Simulation summary

- TlCoF6 [R-3]: rMS-RPBEl density of states N(E) averaged over approximately EF ± 0.2 eV 0.571 states/eV per atom, spin polarization ratio near the Fermi energy -99.76 %, largest on-site spin moment 3.164 μ_B
- ordered ZnSe0.75Te0.25 [No. 8]: r2SCAN meta-GGA average nearest-neighbor distance at the 4-coordinate Zn site 2.506 Å
- Sr3VAsO8 [R3m]: rev-vdW-DF2 (remark: doubtful: the cell and its end members may not have kept one structure) mixing enthalpy with respect to R-3m Sr3V2O8 and R-3m Sr3As2O8 -0.329 meV/atom
- PdCo8 [No. 139]: PET-OMat-S (machine-learned potential) average volume per atom 11.4 Å3/atom
- LiSrP [P63/mmc], on the lattice of LiBaP: N12-SX calculated band gap Eg 1.53 eV
- CdAu2F8 [No. 12]: optB88-vdW average volume per atom 15.0 Å3/atom [experiment: CdAu2F8 (P4/mcc): volume 15.55 Å³/atom (diffraction)]
- In2NSb [No. 160]: DFT (PBEsol) direction-averaged Drude plasma frequency 4.120 eV, Drude plasma frequency for light polarized in the basal plane 4.527 eV, product of resistivity and electron mean free path, averaged over directions 19.14 10⁻¹⁶ Ω m², ρλ perpendicular to the c-axis 16.71 10⁻¹⁶ Ω m²
- Hf2CSi [No. 194]: DFT (PBEsol) density of states N(E) averaged over approximately EF ± 0.2 eV 0.312 states/eV per atom, Voigt–Reuss–Hill shear modulus 113.3 GPa, E_Hill 279.1 GPa, elastic constant C11 300.6 GPa, elastic constant C12 87.99 GPa, elastic constant C13 118.9 GPa
- A15 V3Ga [No. 223], in the V3Al lattice: HSE06 hybrid DFT calculated band gap Eg 0.00 eV [experiment: unstrained V3Ga (Pm-3n): band gap 0 eV (a metal, no gap)]
- In3GaAl2As6 [No. 115]: DFT (PBEsol) conduction-band effective mass 0.03 m₀
- 4H-ZnS: DFT (PBEsol) (remark: without LO-TO splitting) highest-frequency Γ mode without LO–TO splitting 338 cm⁻¹ [experiment: ZnS (F-43m): highest zone-centre phonon 278 cm⁻¹ (at 16 K, by Raman scattering)]
- KRhS2 [No. 164]: r2SCAN+D3(BJ)-ATM average volume per atom 20.0 Å3/atom
- ordered Hg0.5Zn0.5Te [No. 115]: WC average volume per atom 32.1 Å3/atom
- KNaTl2I4 [No. 10], under uniaxial strain of -3% in the [100] direction: GW (G0W0 from r2SCAN) calculated minimum direct band gap 4.496 eV
- Ta2NbSb [No. 131]: r2SCAN meta-GGA enthalpy of formation -0.23 eV per atom
- IrSF [P3m1]: r2SCAN+D3(BJ) enthalpy of formation -1.01 eV per atom